Within r²SCAN, Hf3VN4 in P-6m2 is found to have a basal-plane ρe-ph at 300 K of 140.6 uOhm cm, a phonon-induced electrical resistivity in the c direction at 300 K of 58.02 uOhm cm, an electron-phonon coupling constant λ of 0.934 and an electron mean free path (EMFP) at 300 K of 1.873 nm.

Au2CuZn in P4/mmm was studied in GGA-PBEsol, where its average volume per atom equals 15 Å³/atom.

cubic Li3Sb ((001) in-plane biaxial strain of +1%) was studied in SevenNet-0 (machine-learned potential), where its average volume per atom equals 18 Å³/atom. In experiments on unstrained Li3Sb (Fm-3m), the volume is 17.75 Å³/atom (diffraction).

Within GGA-PBEsol, LiMg2Ir3Ni3Ga3 in Imm2 is found to have a vL (polycrystal) of 4.859 km s⁻¹, a polycrystalline transverse sound velocity of 2.465 km s⁻¹ and a θD^el of 351.0 K.

Within GGA-PBEsol, CaMgGe2Al in I-4m2 is found to have an out-of-plane (c-axis) ρλ product of 8.868 10⁻¹⁶ Ω m².

KYSe2 in P-3m1 was studied in r²SCAN, where its average volume per atom equals 29 Å³/atom.

Within HSE, PdCu2 in P-3m1 is found to have a formation enthalpy of -0.1 eV atom⁻¹.

CuInSnTe4 in I-4 was studied in r²SCAN (remark: without LO-TO splitting), where its highest optical phonon frequency at Γ equals 180 cm⁻¹.